Calculated properties

Within r²SCAN, post-perovskite CaIrO3 (P = 8 GPa) (remark: doubtful) is found to have a net magnetic moment of 0.20 μB per atom. In the lab, CaIrO3 (Cmcm) at ambient pressure shows a saturation moment per atom of 0.008 μB (polycrystal, 5 K, SQUID magnetometry).

Ag2NiGeO4 (Pmm2) (+2% biaxial strain in the (001) plane) was studied in vdW-DF2, where its net magnetic moment equals 0.13 μB per atom.

Within PBE, Pb2ZrRuO6 (No. 160) is found to have a net magnetic moment of 0.20 μB per atom.

Within LAK, LaCoMnSi2 (No. 119) is found to have a net magnetic moment of 0.67 μB per atom.

CoAg2Cu (No. 40) (under uniaxial strain of +2% in the [010] direction) was studied in PBEsol, where its net magnetic moment equals 0.37 μB per atom.

sarcopside-type Ni3P2O8 (P21/c) (at 9 GPa) was studied in LDA+U, where its net magnetic moment equals 0.46 μB per atom.

A 2D form of MoZrTaS6 (cell parameters taken from MoZrTaSe6) was studied in LDA (VWN), where its net magnetic moment equals 0.14 μB per atom.

ScBi2FeO6 (No. 146) (+3% (0001) biaxial strain) was studied in PBEsol, where its net magnetic moment equals 0.50 μB per atom.

SmAlGe (No. 109) was studied in PBE, where its net magnetic moment equals 1.94 μB per atom.

Within PBEsol, LiCrF3 (No. 198) is found to have a net magnetic moment of 0.80 μB per atom.

CrTiHfN3 (No. 156) (+2% (0001) biaxial strain) was studied in PBE, where its net magnetic moment equals 0.28 μB per atom.

Within r²SCAN, Sr4CoNbO8 (No. 65) is found to have a net magnetic moment of 0.00 μB per atom.